Calculations on Mg2Mn2Nb2O9 (space group P-3c1) with PBE+U yield a cell parameter a of 5.288 angstrom and a unit cell dimension c of 14.47 angstrom.

With B3LYP, we obtain for SnGeSi₄O₁₂ (space group C2) a calculated minimum vertical band gap of 5.960 eV.

Calculations on RuNbO4 (space group Cmmm) with DFT-PBE yield a density of states within about 0.2 eV of the Fermi energy of 0.566 states/eV per atom, a degree of spin polarisation around E_F of -44.78 % and a largest local spin magnetic moment μ_spin of 0.624 μ_B.

With PBE+U, we obtain for GdNiSi (space group P2₁/c) a largest local spin magnetic moment μ_spin of 6.920 μ_B.

Calculations on L10 NiFe (space group P4/mmm) (uniaxially strained by +1% along [001]) with EAM (force field) yield a strain energy of 0.263 meV atom⁻¹ and a uniaxial stress (+ tensile, − compressive) of 0.766 GPa.

Calculations on W₃Ni₂ (space group P4/mmm) with revTPSS yield a density of states within about 0.2 eV of the Fermi energy of 0.849 states/eV per atom.

Calculations on Mn2SeTe (space group P-6m2) (-2.4% uniaxial strain along [0001]) with AM05 yield a magnetization M of 0.00 μB/atom.

In experiments on Ga4PAs3 (alloy, F-43m), the band gap is 1.72 eV (film, photoluminescence). Calculations on Ga₄PAs₃ (space group P4̄m2) with DFT-HSE06 yield a calculated minimum vertical band gap of 1.502 eV.